crystal	space group	system	theory	result	experiment
1T-SnSe2	-	Mg_{Sn}, site fraction 1/9	HSE	computed largest eigenvalue gap in the neighborhood of the Fermi level 0.787 eV; computed electronic gap between occupied and empty levels 0.000 eV	undoped SnSe2 (1T layered hexagonal (trigonal), P-3m1): band gap = 1.0 eV (optical absorption)
FeAl3Si2	Pbcn	Ga substituting for Al (10-fold site), 1 in 12	SevenNet-l3i5 (machine-learned potential)	ΔE_sub 0.45 eV	-